Simulation summary

Compound, Symmetry, Case, Method, Remark, Result, experiment
ordered Al0.75In0.25P, Amm2, uniaxially strained by +0.75% along [100], PBE, -, mean atomic volume 22.2 A^3/atom, -
HfPtS4, P2/m, "(001) biaxial strain, ε = -0.8%", MACE-MPA-0+D3(BJ) (machine-learned potential), -, mean atomic volume 19.7 A^3/atom, -
In2Al3P2As3, R3m, under 8 GPa, PBEsol, -, calculated lowest direct bandgap 1.214 eV, -
RhIn3, P4_2/mnm, -, LDA, -, mean atomic volume 21.2 A^3/atom, -
Zn3InAlO6, R3m, -, LDA, -, directionally averaged hole effective mass (harmonic mean) 0.721 m_e, -
Ag3In, P-6m2, -, LDA, doubtful: it includes the strain energy of another functional's geometry, total energy with respect to the Cm structure 36.96 meV atom⁻¹, -
ordered ZrSe1.5Te0.5, Cm, "(100) biaxial strain, ε = -0.5%", LDA, doubtful, density of states within about 0.2 eV of the Fermi energy 0.161 states/eV per atom, -
HfZr2Nb2N5, R3m, +1% uniaxial strain along [0001], r2SCAN, -, a-axis length 3.176 Å; length of lattice vector c 39.34 Å; volumetric mass density 8.941 g/cm³; mean NN distance 2.240 Å; smallest first-neighbour distance of zirconium 2.258 Å; distance from zirconium to the furthest atom in its first coordination sphere 2.311 Å, -
PtTiMo2Te8, Pmm2, -, rVV10, -, mean atomic volume 27.0 A^3/atom, -
rocksalt zirconium monosulfide, -, -, PBE, -, density of states within about 0.2 eV of the Fermi energy 0.637 states/eV per atom; mean magnitude of the group velocity on the Fermi surface 8.218 10⁵ m/s; arithmetic mean of the Voigt and Reuss shear moduli 55.93 GPa; Young's modulus (Voigt–Reuss–Hill average) 147.6 GPa; elastic stiffness coefficient c11 319.3 GPa; elastic stiffness coefficient c12 44.70 GPa, -
GeSi2, I-4m2, "(001) biaxial strain, ε = -0.5%", LDA, -, minimum optical phonon frequency ω_min at the Γ point (imaginary modes negative) 93.61 cm^-1, -
4H-silicon carbide, -, "(0001) biaxial strain, ε = +3%", LDA, -, E_strain 33.15 meV atom⁻¹; mean in-plane stress σ_∥ (positive = tensile) 16.57 GPa, -
MoNbO4, Cmmm, at 4 GPa, PBE, -, a-axis length 6.991 Å; b lattice parameter 6.956 Å; length of lattice vector c 2.813 Å; volumetric mass density 6.139 g/cm³; mean NN distance 1.997 Å; average distance from the Mo site to its 6 nearest neighbors 2.020 Å, -
cadmium thiogallate (CdGa2S4), Fd-3m, uniaxially strained by -2.4% along [001], PBEsol, doubtful, directionally averaged hole effective mass (harmonic mean) 0.669 m_e, "unstrained CdGa2S4 (I-4): hole mass 0.59 m_e (single crystal, 10 K, analysis of measured exciton spectra)"
niobium monoxide (NbO), Pm-3m, "(001) biaxial strain, ε = +1%", MACE-MPA-0 (machine-learned potential), -, minimum optical phonon frequency ω_min at the Γ point (imaginary modes negative) 50.20 cm^-1, -
Nb2SnO6, P-3m1, under 6 GPa, PBEsol, -, directionally averaged hole effective mass (harmonic mean) 1.432 m_e, -
La2YScO6, Amm2, -, revPBE, -, calculated lowest direct bandgap 3.586 eV, -
Sn6SSe3Te2, C2/m, -, PBEsol, -, mean atomic volume 27.5 A^3/atom, -
Cd3GaN, Pm-3m, -, PET-OMat-S (machine-learned potential), -, formation energy per atom 0.45 eV/atom, -
SnSeS, P3m1, -, r2SCAN+D3(BJ), doubtful, directionally averaged hole effective mass (harmonic mean) 0.965 m_e, -
V2MnRu, P4/mmm, lattice parameters set to V2MnCo values, r2SCAN, -, calculated energy gap 0.00 eV, -
Sc3C2Br, P-3m1, -, SevenNet-0 (machine-learned potential), without LO-TO splitting, highest Γ-point phonon frequency 554 cm^-1, -
titanium orthosilicate (TiSiO4), Cmmm, -, SevenNet-l3i5+D3(BJ) (machine-learned potential), -, arithmetic mean of the Voigt and Reuss shear moduli 136.2 GPa; Young's modulus (Voigt–Reuss–Hill average) 342.3 GPa; Poisson's ratio (Hill) 0.256; longitudinal sound speed in the polycrystalline material 9.913 km s⁻¹; aggregate shear-wave velocity V_S 5.676 km s⁻¹; Debye temperature from elastic constants 897.3 K, -
ordered CdS0.5Te0.5, P4/mmm, -, r2SCAN, -, density of states within about 0.2 eV of the Fermi energy 0.136 states/eV per atom, -